DFT results

We ran r²SCAN on copper selenophosphate (Cu₃PSe₄) [#31] (-1% equibiaxial strain in (001)) and found that its mean atomic volume is 20.1 A^3/atom. Experimentally, unstrained Cu3PSe4 (Pmn21) has a volume of 20.45 Å³/atom (diffraction).
When Ni3AgSb2Bi [Cm] (-1.5% uniaxial strain along [001]) is calculated with PBEsol+DMFT, the maximum PM-phase persistent d-shell moment is 0.041 μB, the largest instantaneous d-shell magnetic moment is 0.952 μB and the quasiparticle mass enhancement factor m*/mb is 1.190.
When Fe₂RuNi₂Cu [#5] (two-up, one-down spin sequence) is calculated with HSEsol, the net spin moment is 0.51 Bohr magnetons per atom.
We ran PBEsol on Lu₃CoO [#167] and found that its average DOS within approximately ±0.2 eV of the Fermi level is 0.866 states/eV per atom.
We ran LAK on TlSr2BiO5 [Immm] and found that its electron effective mass is 1.34 m₀.
When CdMnSi [#129] is calculated with SevenNet-0 (machine-learned potential) (remark: not the ground state; doubtful: it relaxed to a cell whose proportions differ from the given one's by over 8%), the wavenumber of the lowest-lying optical phonon at the Brillouin zone centre (negative if imaginary) is 34.42 cm⁻¹.
We ran HSE06 on MnRuRhGa [#160] (under 12 GPa pressure) and found that its net spin moment is 0.00 Bohr magnetons per atom.
When Sr2PtLi [R3m] is calculated with rMS-RPBEl (remark: doubtful), the average band velocity magnitude at EF is 4.338 10⁵ m/s.
When Sc₅PdGe₄ [#123] is calculated with AM05, the average DOS within approximately ±0.2 eV of the Fermi level is 0.787 states/eV per atom.
When SrMg₂Hg₂ [#139] is calculated with LDA, the theoretical VBM–CBM gap is 0.00 eV.
When gold monoiodide (AuI) [#63] is calculated with rev-vdW-DF2, the lattice parameter a is 6.726 Å, the cell length b is 7.020 Å, the c-axis lattice parameter is 5.705 Å, the crystal density is 7.986 g/cm³ and the average distance from each atom to its closest neighbor is 2.638 Å. When AuI (tetragonal, P42/ncm) is measured, the density is 8.25 g/cm³.
We ran LDA on Au₂HgSiS₂Se₂ [#42] and found that its mean atomic volume is 22.7 A^3/atom.
When C4H4TlI3N2 [P-1] (-1.5% uniaxial strain along [010]) is calculated with GW (G₀W₀@r²SCAN), the theoretical smallest valence-to-conduction band gap at the same k-point is 3.959 eV.
We ran Stillinger-Weber (force field) on Hg₃Zn₅S₆Se₂ [#156] and found that its modulus of rigidity (Hill average) is 27.27 GPa, its polycrystalline Young's modulus (Hill) is 73.44 GPa, its C11 is 117.1 GPa, its C12 is 60.69 GPa, its C13 is 58.94 GPa and its C33 is 126.6 GPa.
When Al₂SiO₅ [#63] is calculated with HISS, the mean atomic volume is 9.0 A^3/atom. Experimentally, Al2SiO5 (P-1) has a volume of 9.19 Å³/atom (diffraction).
When K₂Cd [#191] is calculated with HSE06, the average DOS within approximately ±0.2 eV of the Fermi level is 0.707 states/eV per atom, the average band velocity magnitude at EF is 6.001 10⁵ m/s, the modulus of rigidity (Hill average) is 1.33 GPa, the polycrystalline Young's modulus (Hill) is 3.74 GPa, the C11 is 9.10 GPa and the C12 is 8.17 GPa.
When iron(II) pyrophosphate (Fe₂P₂O₇) [#12] (+1% strain applied along the [010] axis) is calculated with PBEsol+U+SOC, the maximum local spin moment is 3.838 μB and the maximum on-site orbital magnetic moment (absolute value) is 0.037 μB.
When C16H10ZnN4O2 [P-1] (at 6 GPa) is calculated with r²SCAN, the hole conductivity effective mass (directional harmonic mean) is 1.568 m₀.
We ran LDA on ordered MgS₀.₂Se₀.₈ [#71] (remark: doubtful) and found that its electron effective mass is 0.29 m₀.
We ran SevenNet-l3i5 (machine-learned potential) on Ba₃Ga₄Si₂ [#12] and found that its wavenumber of the lowest-lying optical phonon at the Brillouin zone centre (negative if imaginary) is 38.20 cm⁻¹.
When RbAlHf2O6 [P4/mmm] is calculated with PBEsol, the modulus of rigidity (Hill average) is 86.21 GPa, the polycrystalline Young's modulus (Hill) is 219.1 GPa, the C11 is 332.6 GPa, the C12 is 93.87 GPa and the C13 is 46.56 GPa.
We ran PBEsol on lithium tetraselenophosphate (Li₃PSe₄) [#31] and found that its polycrystalline transverse sound velocity is 1.638 km s⁻¹ and its Debye temperature ΘD from the average sound velocity is 193.9 K.
We ran r²SCAN+D3(BJ)-ATM on C₁₀H₆As₄Te₄ [#69] and found that its hole conductivity effective mass (directional harmonic mean) is 0.872 m₀.
We ran r²SCAN on Ta₈Co₂AlGa [#89] (-1% equibiaxial strain in (001)) and found that its average DOS within approximately ±0.4 eV of the Fermi level is 0.729 states/eV per atom, its strain energy Es is 4.522 meV/atom and its mean in-plane stress σ∥ (positive = tensile) is -4.497 GPa.